DFT results

| compound | space group | case | method | calculated lowest direct bandgap [eV] | observed |
|---|---|---|---|---|---|
| ZnHgPb2O6 | R3 | - | HSE06 | 0.400 | - |
| CdHgZn2Se4 | P-42m | - | evGW0@r2SCAN | 1.253 | - |
| cubic BaF2 | Fm-3m | +1.6% biaxial strain in the (110) plane | GW (G0W0@r2SCAN) | 9.853 | unstrained BaF2 (Fm-3m): smallest direct gap 11.0 eV (far-UV reflectance) |
| AgHg2AlS4 | I-42m | - | HSE06 | 1.601 | - |
| Na4ZnAs2 | R-3m | -0.8% equibiaxial strain in (0001) | PBEsol | 0.685 | - |
| BaAg2O2 | I41/amd | - | HSE06 | 3.060 | - |
| LiZrRhSi | F-43m | - | HSE12s | 2.543 | - |
| KCsLi2S2 | P4mm | - | mBEEF | 3.305 | - |
| wurtzite GaP | P63mc | - | LDA | 1.271 | GaP (P63mc): band gap 2.19 eV (nanostructure, film, 10 K, photoluminescence excitation) |
| Na3Sr3AsSb2 | P-62m | - | DSH | 1.863 | - |
| Mg2SnGeP4 | I-4 | - | HSE06 | 2.287 | - |
| Ga5P4As | I-4 | - | DD-RSH-CAM | 2.538 | GaP0.8As0.2 (alloy, F-43m): smallest direct gap 2.44 eV (polycrystal, 1e+17 carriers per cm³, 300 K, electroreflectance) |
| Sr6SnO8 | Fm-3m | - | HSE06 | 4.047 | - |
| Li3BiS4 | I-42m | - | GW (G0W0@r2SCAN) | 2.620 | - |
| Mg2PbGeN4 | Pmn21 | same cell size and shape as Mg2SnGeN4 | HSE06 | 2.050 | - |
| Sc2O2S | P-3m1 | - | HSE06 | 3.968 | - |
| HfGe4SiN8 | R3m | - | HISS | 3.386 | - |
| ScCu2GaO4 | P-3m1 | at 8 GPa | LDA | 1.791 | - |
| NaLiS | F-43m | - | HSE06 | 4.196 | - |
| YBiO2I2 | P4mm | +2% biaxial strain in the (001) plane | GW (G0W0@r2SCAN) | 3.435 | - |
| CuGaSiSe4 | I-4 | - | HSE06 | 2.634 | - |
| RbNaZn2As2 | P-3m1 | on the lattice of RbNaZn2P2 | HSE06 | 1.288 | - |
| NaZnAs | P63/mmc | - | r2SCAN | 0.995 | - |
| BaSr2Bi2 | P-3m1 | - | revPBE0 | 1.935 | - |